{"formula": "B20 NiSi", "sg": "P213", "case": "neutral Ni-on-Si antisite, 32-atom cell, Ni-rich", "xc": "PET-OMat-S (machine-learned potential)", "formation enthalpy [eV]": -2.2}
{"formula": "hexagonal ordered W0.5Mo0.5Te2", "sg": "P-6m2", "case": "substitutional selenium impurity at the tellurium site (Se_Te) (next to 3 W), substitution level 1/16", "xc": "PET-MAD-S 1.6 (machine-learned potential)", "remark": "doubtful: it includes the strain energy of another functional's geometry", "substitutional energy [eV]": -0.7}
{"formula": "monoclinic ScNbSe4", "sg": "P2/m", "xc": "rev-vdW-DF2", "bulk modulus B [GPa]": 37}
{"formula": "(010)-oriented monoclinic SnGe2N4 surface", "sg": "P2_1/m", "case": "4.8 Å slab", "xc": "HSE06@PBE", "calculated energy gap [eV]": 0.9}
{"formula": "hexagonal ordered Mo0.5W0.5Se2", "sg": "P-6m2", "case": "neutral tungsten vacancy defect (Vac_W), 24 atoms/cell", "xc": "PBE+D3(BJ)", "remark": "doubtful: the moment doesn't fit the electron count, so bands are partly filled on this k-mesh", "total spin moment per cell [Bohr magnetons]": 0.750, "largest atomic spin magnetic moment [Bohr magnetons]": 0.087}
{"formula": "graphite (carbon)", "sg": "P6_3/mmc", "xc": "r2SCAN+rVV10", "atomic volume [Å3/atom]": 9, "experiment": "volume 8.82 Å³/atom (diffraction)"}
{"formula": "cubic BaCaZrTiO6", "sg": "F-43m", "xc": "GW (G0W0@PBE)", "calculated energy gap [eV]": 3.9}
{"formula": "SiGe", "sg": "Pmm2", "xc": "DFT (LDA)", "cell length a [Å]": 3.896, "unit-cell edge length b [Å]": 11.68, "c [Å]": 5.483}